Computed values

| compound | space group | system | theory | remark | computed band gap Eg [eV] | observed |
|---|---|---|---|---|---|---|
| ordered In₀.₂₅Al₀.₇₅N | #8 | (010) facet, film 4.8 angstroms in thickness | GGA-PBEsol | - | 1.2 | - |
| ZnO | - | (101̄0) facet, film 11.4 angstroms in thickness | GLLB-SC | - | 2.4 | bulk ZnO (hexagonal, P63mc): band gap 3.3 eV |
| polar orthorhombic ZrO₂ | - | (100) facet, film 10.5 angstroms in thickness | GGA-PBEsol | - | 3.5 | bulk ZrO2 (P21/c): band gap 5.5 eV |
| AgAs₂ | #58 | (001) facet, film 11.3 angstroms in thickness | GGA-PBEsol | - | 0.0 | - |
| Sc₂InGaO₆ | #146 | - | PBE0 | - | 5.5 | - |
| HfSiO₄ | #31 | (100) facet, film 8.9 angstroms in thickness | HSE06@PBE | - | 4.9 | bulk HfSiO4 (amorphous): band gap 6.0 eV |
| Na2LiN3O6 | Imm2 | - | GW (G₀W₀@PBE) | - | 6.0 | - |
| GeSi₂ | #156 | - | GGA-PBE | - | 0.5 | - |
| In₈Te₄Se₃S | - | freestanding sheet | HSE06 | - | 1.9 | - |
| ordered Ge₀.₂₅Si₀.₇₅ | #160 | (112̄0) facet, 3.9 Å film with H-terminated surfaces | HSE06@PBE | - | 2.8 | - |
| Ga2Al2As3P | Fmm2 | - | HSE06+D4 | - | 2.0 | - |
| ordered Si₀.₁₂₅Ge₀.₈₇₅ | #146 | - | r²SCAN | - | 0.0 | - |
| SnGeSe₂S₂ | - | freestanding sheet | HSE06@PBE | - | 1.0 | - |
| α-GeSe | Pnma | sheet, 4 layers | HSE06 | - | 1.3 | GeSe (Pnma): band gap 1.26 eV (nanostructure, 4 layers, diffuse reflectance) |
| WVS₄ | #59 | - | rev-vdW-DF2 | - | 0.0 | - |
| LuGaO₃ | #161 | - | GGA-PBEsol | - | 3.3 | - |
| zinc-blende GaN | F-43m | - | WC | - | 1.4 | band gap 3.28 eV |
| ZrSiO₄ | #119 | (100) facet, film 7.4 angstroms in thickness | HSE06@PBE | - | 4.9 | bulk ZrSiO4 (body-centred tetragonal, I41/amd): band gap 6.5 eV (approximate experimental value) |
| Mo₂Pt₃Pd | #25 | - | GGA-PBE | - | 0.0 | - |
| Ta3NbN4O4 | P1 | - | HSE06@PBE | - | 3.2 | - |
| ZnTe | F-43m | (110) surface, 10.9 Å film | PBE0@PBE | - | 3.1 | bulk ZnTe (F-43m): band gap 2.39 eV (2 K) |
| Hf4ZrC5 | C2/m | - | GGA-PBEsol | - | 0.0 | - |
| KMgBi | - | (100) thin film, thickness ≈ 7 Å, indices referred to the ordered cell, In substituted for the outermost K | PBE+rVV10L | doubtful: the gap is so narrow that the bands may be crossed or inverted | 0.1 | - |
| WCrGe₂Si₂ | #38 | (010) facet, film 9.1 angstroms in thickness | GGA-PBE | doubtful | 0.0 | - |